Formula; Symmetry; observed; Theory; Bulk elastic modulus [GPa]
CdHg₂Zn₂Te₅; R3m, No. 160; -; Stillinger-Weber (force field); 47
TiNbSb; P4/nmm, No. 129; -; PET-OMat-S (machine-learned potential); 132
CaPbSn₂Te₂S₂; Imma, No. 74; -; MACE-MPA-0 (machine-learned potential); 43
Ni2CuAl; R-3m; -; DFT (PBEsol); 170
CdSiSb2; I-42d; -; SevenNet-l3i5 (machine-learned potential); 41
Cd₄Hg₃ZnS₈; Pm, No. 6; -; DFT (PBEsol); 63
RbNaMgCdBi2; Pmm2; -; GAM; 14
CaC₆; P6₃/mmc, No. 194; CaC6 (rhombohedral, R-3m): bulk modulus 119 GPa (300 K, synchrotron x-ray diffraction in diamond-anvil cell); hybrid DFT (HSE06); 161